{"formula": "ordered In0.5Al0.5Sb", "sg": "#156", "case": "neutral Al antisite on the In site (Al_In) (site 1 of 3), 36-atom cell", "xc": "PBEsol", "mean outward NN displacement Δr around the defect [Å]": -0.116, "largest displacement magnitude among host-lattice atoms [Å]": 0.135}
{"formula": "RbVCl3", "sg": "#194", "measured": "ordered moment = 2.31 μB (for V, neutron diffraction)", "xc": "PBE", "largest atomic spin magnetic moment [μ_B]": 2.605}
{"formula": "ZnFe7", "sg": "#123", "case": "middle pair", "xc": "r2SCAN", "minimum distance between the two zinc atoms [Å]": 4.075}
{"formula": "Ga6SeS5", "sg": "#8", "case": "two-dimensional structure, 2 layers", "xc": "PBE0@PBE", "remark": "doubtful", "CBM depth below vacuum [eV]": 3.38}
{"formula": "ordered RuGe0.75Si0.25", "sg": "#146", "case": "neutral Ru vacancy (V_Ru) (next to 6 Ge, 6 Ru and 1 Si), 32-atom cell, from the pure elements", "xc": "PBE", "remark": "doubtful: it includes the strain energy of another functional's geometry", "formation energy [eV]": 0.44}
{"formula": "Al6As", "sg": "#166", "case": "Al-site Ge (Ge_Al) (next to 5 Al and 1 As), 8.33% Ge", "xc": "PBE", "remark": "doubtful: the average over energy may be far from the value at the Fermi level itself, and can even change the other way", "N(E) within ~0.4 eV of E_F [states/eV per atom]": 0.259}
{"formula": "α-cristobalite GeO2", "measured": "GeO2 (phase not stated): formation enthalpy = -128.6 kcal/mol (298 K)", "xc": "PBEsol", "remark": "doubtful: it includes the strain energy of another functional's geometry", "enthalpy of formation [eV per atom]": -1.62}
{"formula": "HfC", "sg": "#139", "case": "C-site N (N_C), under +1% of biaxial strain in the (001) plane, 25% N", "xc": "PBE", "N(E) within ~0.4 eV of E_F [states/eV per atom]": 0.176}
{"formula": "Al2NP", "sg": "#160", "xc": "PBE", "average volume per atom [A^3/atom]": 15.3}
{"formula": "CoTiO3", "sg": "R-3", "case": "(0001) surface, 18.4 Å film", "xc": "PBEsol", "mean nearest-neighbor separation [Å]": 1.892, "film thickness (nucleus to nucleus) [Å]": 16.70, "smallest interatomic separation [Å]": 1.824}
{"formula": "Pt3TeS3Se2", "sg": "#8", "case": "neutral Se antisite on the S site (Se_S) (site 1 of 3), 27-atom cell", "xc": "PBE+D3(BJ)", "remark": "doubtful", "N(E) within ~0.4 eV of E_F [states/eV per atom]": 0.245}
{"formula": "Ga3P2As(100) slab", "sg": "#119", "case": "7.8 Å film", "xc": "PET-OMat-S (machine-learned potential)", "surface energy per unit area [J/m2]": 0.66}
{"formula": "SnPtS2Se2", "sg": "#12", "case": "two-dimensional structure, 1 layer", "xc": "r2SCAN+rVV10", "remark": "doubtful: it includes the strain energy of another functional's geometry", "enthalpy of formation [eV per atom]": -0.42}
{"formula": "In3AuSn", "sg": "#8", "xc": "MACE-MPA-0 (machine-learned potential)", "Hill shear modulus [GPa]": 7.61, "E_VRH [GPa]": 21.40, "VRH Poisson's ratio": 0.406, "polycrystalline longitudinal sound velocity [km s⁻¹]": 2.368, "transverse acoustic velocity v_T in polycrystalline form [km s⁻¹]": 0.940, "Debye temperature from elastic constants [K]": 107.8}
{"formula": "InSbSTe2", "sg": "#160", "case": "two-dimensional structure, 2 layers", "xc": "PBE+D3(BJ)", "computed VBM–CBM gap [eV]": 0.40}
{"formula": "AgFeAs", "sg": "#129", "xc": "r2SCAN", "computed VBM–CBM gap [eV]": 0.00}